DFT results

Y4LuP5 (I4/m) (+1% biaxial strain in the (001) plane) was studied in DFT (PBEsol), where its volume per atom equals 22.0 Å3/atom.

Mg2Y3 (P4/mmm) (at 6 GPa) was studied in DFT (PBEsol), where its volume per atom equals 24.4 Å3/atom.

Within EAM (force field), W$_3$Au (Pm$\bar{3}$n, No. 223) is found to have a volume per atom of 17.1 Å3/atom.

Within r2SCAN+D3(BJ), 36H-SiC ((0001) plane strained biaxially by -2.25%) is found to have a volume per atom of 9.8 Å3/atom. When unstrained SiC (P3m1) is measured, the volume is 10.33 Å³/atom (diffraction).

Within DFT (PBEsol), YNiAg (Pmma) is found to have a volume per atom of 19.2 Å3/atom.

Ag$_2$GaBSe$_4$ (I$\bar{4}$, No. 82) was studied in SevenNet-0 (machine-learned potential), where its volume per atom equals 22.5 Å3/atom.

Within DFT (PBEsol), Cr$_6$O (P$\bar{3}$1m, No. 162) is found to have a volume per atom of 10.6 Å3/atom.

Within rev-vdW-DF2, CsCl-type LuZn is found to have a volume per atom of 20.8 Å3/atom. As measured, it has a volume of 21.27 Å³/atom (diffraction).